First-principles data

Crystal	Space group	Case	Theory	Remark	Result	measured
Cu2O	Pn-3m	+1.5% uniaxial strain along [111]	PBEsol	-	length of lattice vector a 4.249 angstrom; mass per unit volume 6.197 g/cm^3; mean nearest-neighbour distance 1.840 angstrom; minimum first-shell coordination distance d_min of Cu 1.840 angstrom; first-shell Cu bond distance (max.) 1.841 angstrom; strain averaged over the two transverse directions -0.750 %	unstrained Cu2O (cubic, Pn-3m): a = 4.27 Å (300 K), density 6 g/cm³ (298 K)
trigonal Cu₂InGaO₄	P3̄m1	-1.2% axial strain in the [11̄00] direction	HSE06	-	computed band gap 1.87 eV	-
trigonal Ba₂SrSi₆	P3̄m1	biaxial ε∥ = -1.5%, (101̄0) plane	PBEsol	-	electronic density of states near the Fermi level (within about 0.2 eV) 0.326 states/eV per atom; ΔE vs. the undeformed cell 3.760 meV per atom; direction-averaged in-plane stress σip (positive for tension) -1.567 GPa	-
orthorhombic WMo₂Si₆	C222	uniaxially strained by -2.4% along [001], zero transverse strain	r²SCAN	-	mean nearest-neighbour distance 2.510 angstrom; minimum first-shell coordination distance d_min of Si 2.499 angstrom; first-shell Si bond distance (max.) 2.681 angstrom	-
monoclinic In₂GaAs₂Sb	Cm	biaxial ε∥ = -0.8%, (100) plane	r²SCAN	-	first-shell As bond distance (max.) 2.649 angstrom; relative change in the (100) interplanar spacing 0.508 %	-
NbSiC2	P63mc	at 8 GPa	r²SCAN	-	total DOS at the Fermi energy 0.380 states/eV per atom	-
orthorhombic Cu₆AlGe	Pmm2	-	optB88-vdW	-	electronic density of states near the Fermi level (within about 0.2 eV) 0.287 states/eV per atom	-
monoclinic Si₂CO₆	C2	external pressure of 6 GPa	LDA	-	first-shell C bond distance (max.) 1.378 angstrom; volume change -6.154 %	-
hexagonal CsSr₂AsCl₂	P6̄m2	-	PBEsol	-	E_f -1.70 eV atom⁻¹	-
cubic TiMoCo₄	F4̄3m	-	PBEsol	-	atomic volume 11.7 Å³ per atom	-
trigonal SnSi₄C₅	P3m1	biaxial ε∥ = +0.75%, (0001) plane	GFN1-xTB (tight binding)	-	average electron effective mass 0.59 m_e	-
fcc Nb	-	-	PBE	-	atomic volume 18.7 Å³ per atom	Nb (Im-3m): volume 18.56 Å³/atom (diffraction)
orthorhombic TeGeO₄	Cmmm	-	PBE	-	directionally averaged hole effective mass (harmonic mean) 0.555 m_e	-
monoclinic RuBi₂FeO₆	C2/m	-	SCAN	doubtful	electronic density of states near the Fermi level (within about 0.2 eV) 0.393 states/eV per atom; spin polarization around the Fermi energy -20.07 %; largest atomic spin magnetic moment 3.909 μ_B	-
cubic CuSe	Fm3̄m	-	TPSS	doubtful: it includes the strain energy of another functional's geometry	total energy with respect to the P63/mmc structure -1.56 meV per atom	-
monoclinic YSc₂InN₄	P2/m	-	r²SCAN	-	average electron effective mass 0.33 m_e	-
hexagonal RuNiGe	P6₃/mmc	-	PBEsol	-	mass per unit volume 10.11 g/cm^3; mean nearest-neighbour distance 2.450 angstrom; length of lattice vector a 4.176 angstrom; lattice constant c 5.053 angstrom; mean Ru-site bond distance (CN = 11) 2.602 angstrom	-
orthorhombic CuNi₃Ag₂Sn₂	Pmm2	-	SevenNet-l3i5 (machine-learned potential)	-	E_f -0.07 eV atom⁻¹	-
CeLaZn4	Imm2	-	MACE-MPA-0 (machine-learned potential)	without LO-TO splitting	maximum zone-center phonon frequency (no LO-TO splitting) 155 cm^-1	-
trigonal GdYbAl₂O₆	P3̄m1	-	HSE06	4f moments left out	net spin moment 0.70 Bohr magnetons per atom	-
hexagonal NiPt	P6̄m2	-	PBE	-	E_f -0.02 eV atom⁻¹	NiPt (P4/mmm): formation enthalpy -19 kJ/mol (298 K, calorimetry)
tetragonal Ca₂YCP	P4/mmm	-	PET-OMAD-S (machine-learned potential)	-	polycrystalline shear modulus in the Voigt-Reuss-Hill approximation 56.46 GPa; Hill Young's modulus EH 130.1 GPa; Poisson's ratio (Hill) 0.152; longitudinal wave velocity of the polycrystalline aggregate 6.505 km/s; polycrystalline transverse sound velocity 4.167 km/s; θD from the mean sound velocity 488.9 K	-
tetragonal SrLa₂Cr₂O₇	I4/mmm	-	PBE+U	-	atomic volume 13.2 Å³ per atom	-
orthorhombic HfGeO₄	Cmmm	biaxial ε∥ = +2%, (001) plane	SevenNet-0 (machine-learned potential)	-	ΔE vs. the undeformed cell 9.537 meV per atom; direction-averaged in-plane stress σip (positive for tension) 6.562 GPa	-